Calculated properties

[PET-OMat-S (machine-learned potential)] La₃AgN₃ (space group P4/mmm, No. 123) (remark: without LO-TO splitting): top optical phonon = 436 cm-1
[DFT-r2SCAN] SnGe₄S₂Se₃ (space group R3m, No. 160) (remark: doubtful: it relaxed to a cell whose proportions differ from the given one's by over 8%; without LO-TO splitting): top optical phonon = 270 cm-1
[DFT-r2SCAN] Ge₆SiC (space group R3m, No. 160), +0.5% [0001] uniaxial strain (remark: without LO-TO splitting): top optical phonon = 734 cm-1
[rVV10] InSbS₃ (space group Cmc2₁, No. 36) (remark: without LO-TO splitting): top optical phonon = 293 cm-1
[r2SCAN+D3(BJ)] Ca4Nb2O9 (space group P63/m) (remark: without LO-TO splitting): top optical phonon = 818 cm-1
[r2SCAN+D3(BJ)] AsSBr (space group P2₁/m, No. 11) (remark: without LO-TO splitting): top optical phonon = 352 cm-1
[PBE0] KZn₂BO₃Cl₂ (space group R32, No. 155), (0001) biaxial strain, ε∥ = +1.5%, ε⊥ = 0 (remark: without LO-TO splitting): top optical phonon = 1255 cm-1
[DFT-PBEsol] HfRu₂P₂ (space group I4/mmm, No. 139) (remark: without LO-TO splitting): top optical phonon = 554 cm-1
[MACE-MPA-0 (machine-learned potential)] Ga₃AlNAs₃ (space group Cm, No. 8) (remark: without LO-TO splitting): top optical phonon = 518 cm-1
[DFT-PBEsol] Li₃TaSSe₃ (space group R3m, No. 160) (remark: without LO-TO splitting): top optical phonon = 447 cm-1
[DFT-PBEsol] rhombohedral GdOF (remark: without LO-TO splitting): top optical phonon = 473 cm-1
[DFT-PBEsol] Zr₃As₂O₃ (space group Cmcm, No. 63) (remark: without LO-TO splitting): top optical phonon = 599 cm-1
[vdW-DF] cubic perovskite SrFeO3 (space group Pm-3m) (remark: without LO-TO splitting): top optical phonon = 487 cm-1; vs observed: highest zone-centre phonon = 559 cm⁻¹ (cubic perovskite, 300 K, far-infrared ellipsometry)
[DFT-HSE06] Zr₆PtIn (space group Pm3̄, No. 200) (remark: without LO-TO splitting): top optical phonon = 249 cm-1
[DFT-PBEsol] Au₂CuSn (space group R3m, No. 160), ε_biax = -0.5% in the (101̄0) plane (remark: without LO-TO splitting): top optical phonon = 193 cm-1
[r2SCAN+D3(BJ)-ATM] hexagonal CdS, under uniaxial strain of +2% in the [0001] direction, other dimensions fixed (remark: without LO-TO splitting): top optical phonon = 291 cm-1; vs observed: CdS (F-43m): highest zone-centre phonon = 246 cm⁻¹ (film, 4.1 nm, 100 K, in situ resonant Raman)
[HSEsol] Zn₃Cd₂In₂S₈ (space group F222, No. 22) (remark: without LO-TO splitting): top optical phonon = 344 cm-1
[DFT-PBEsol] KRb₃Ag₄Se₄ (space group I4mm, No. 107), +5.4% [001]/[110] shear strain (remark: without LO-TO splitting): top optical phonon = 146 cm-1
[MACE-MPA-0 (machine-learned potential)] NbAu₆Ga (space group P4/mmm, No. 123) (remark: without LO-TO splitting): top optical phonon = 137 cm-1
[DFT-PBEsol] Cs2La2SSe3 (space group P3m1), +1.5% biaxial strain in the (0001) plane (remark: without LO-TO splitting): top optical phonon = 220 cm-1
[DFT-PBEsol] ZrF₄ (space group Fddd, No. 70), using the PtF₄ cell parameters (remark: without LO-TO splitting): top optical phonon = 539 cm-1
[r2SCAN+D4] AuPS₂ (space group Pm, No. 6) (remark: without LO-TO splitting): top optical phonon = 594 cm-1
[SevenNet-0 (machine-learned potential)] BaMgGe (space group Pnma, No. 62) (remark: without LO-TO splitting): top optical phonon = 193 cm-1
[r2SCAN+D3(BJ)] MgAl₂Se₄ (space group R3̄m, No. 166) (remark: without LO-TO splitting): top optical phonon = 483 cm-1